Task: estimate the PET-MAD-S 1.6+D3(BJ) (machine-learned potential) result for Bi$_3$SbTe$_6$ in No. 6 (+2.4% uniaxial strain along [100]).
Answer: volume 34.8 Å³/atom

Task: estimate the LDA result for FeCoPt$_2$B$_4$ in No. 6.
Answer: volume 9.1 Å³/atom

Task: estimate the rev-vdW-DF2 result for L12 Pd$_3$Sn in No. 221 (+1% uniaxial strain along [111]).
Answer: volume 16.2 Å³/atom
Experiment gives unstrained Pd3Sn (Pm-3m) a volume of 15.61 Å³/atom (diffraction).

Task: estimate the optB88-vdW result for Hg$_6$ZnSeTe$_6$ in No. 160.
Answer: volume 34.7 Å³/atom

Task: estimate the PBE+D3(BJ) result for hcp Cu.
Answer: volume 11.3 Å³/atom
In the lab, Cu (Fm-3m) shows a volume of 11.79 Å³/atom (293 K, diffraction).

Task: estimate the PBEsol result for Ba$_3$ZrTi$_2$O$_9$ in No. 25 (+1% uniaxial strain along [001]).
Answer: volume 13.5 Å³/atom

Task: estimate the PBEsol result for Cs$_2$PbSnCl$_6$ in No. 83 (-1% uniaxial strain along [110]).
Answer: volume 33.4 Å³/atom

Task: estimate the PBE result for ordered Ta$_{0.5}$Nb$_{0.5}$N in No. 187 (P-6m2 order with 62% unlike pairs).
Answer: volume 10.9 Å³/atom

Task: estimate the PBEsol result for Ca$_2$BiCl in No. 156.
Answer: volume 34.2 Å³/atom

Q: What does PBEsol give for YTlS$_2$ in No. 194?
A: The volume is 25.0 Å³/atom.

Q: What does PET-OMAD-S (machine-learned potential) give for ScSnSe2I in I-4m2?
A: The volume is 32.4 Å³/atom.

Q: What does PET-OMat-S (machine-learned potential) give for Sc$_5$InN$_6$ in No. 12 (-1% biaxial strain in the (100) plane)?
A: The volume is 11.6 Å³/atom.

Task: estimate the PET-OMAD-S (machine-learned potential) result for LiPdAl$_2$ in No. 225.
Answer: volume 13.8 Å³/atom
When it is measured, the volume is 13.81 Å³/atom (diffraction).

Q: What does PBEsol give for Al$_6$WO$_{12}$ in No. 148?
A: The volume is 9.1 Å³/atom.

Q: What does SevenNet-l3i5 (machine-learned potential) give for beta1-Ni$_3$Si?
A: The volume is 10.7 Å³/atom.

Q: What does PBE give for Ho$_6$Sm$_2$Ni$_5$B$_{12}$ in No. 12?
A: The volume is 13.8 Å³/atom.

Q: What does PBE give for In$_2$AlAs$_3$ in No. 119 (-2.4% biaxial strain in the (110) plane)?
A: The volume is 26.7 Å³/atom.

Task: estimate the PBEsol result for Mn$_2$O$_3$ in No. 206 (+0.75% uniaxial strain along [001]).
Answer: volume 10.4 Å³/atom
Experiment gives unstrained Mn2O3 (Ia-3) a volume of 10.45 Å³/atom (diffraction).

Q: What does PBEsol give for KScSn$_2$O$_6$ in No. 123 (at 4 GPa)?
A: The volume is 12.4 Å³/atom.

Q: What does PBE give for Ta$_5$TiN$_3$ in No. 8?
A: The volume is 13.3 Å³/atom.

Q: What does rVV10 give for W$_2$MoReS$_8$ in No. 156?
A: The volume is 18.5 Å³/atom.

Q: What does PET-MAD-S 1.6 (machine-learned potential) give for WGeSiO$_6$ in No. 3 (-1% biaxial strain in the (001) plane)?
A: The volume is 15.4 Å³/atom.

Q: What does GFN1-xTB (tight binding) give for Ge$_2$Si$_5$ in No. 160?
A: The volume is 22.6 Å³/atom.

Task: estimate the PBE result for La$_2$CrO$_6$ in No. 121 (-1.5% biaxial strain in the (001) plane).
Answer: volume 15.8 Å³/atom
As measured, unstrained La2CrO6 (C2/c) has a volume of 14.26 Å³/atom (diffraction).

Q: What does r2SCAN give for YCd$_4$SbO$_4$ in No. 123?
A: The volume is 17.9 Å³/atom.

Q: What does MACE-MPA-0 (machine-learned potential) give for CuZnSTe in R3m?
A: The volume is 23.1 Å³/atom.

Task: estimate the PET-OMat-S (machine-learned potential) result for O3-NaScO$_2$.
Answer: volume 12.0 Å³/atom
Experimentally, it has a volume of 11.77 Å³/atom (diffraction).

Q: What does PET-OMAD-S (machine-learned potential) give for LaRu$_2$As$_2$ in No. 139?
A: The volume is 18.3 Å³/atom.

Task: estimate the r2SCAN result for Ga4AsN3 in Cm.
Answer: volume 13.9 Å³/atom

Q: What does MACE-MPA-0 (machine-learned potential) give for Li2TaNbO6 in R3 (+2.25% biaxial strain in the (10-10) plane)?
A: The volume is 12.1 Å³/atom.

Task: estimate the PBEsol result for InGaPAs in No. 156.
Answer: volume 24.0 Å³/atom

Q: What does PBEsol give for CaSiO$_3$ in No. 167?
A: The volume is 9.3 Å³/atom.
When CaSiO3 (P-1) is measured, the volume is 12.18 Å³/atom (diffraction).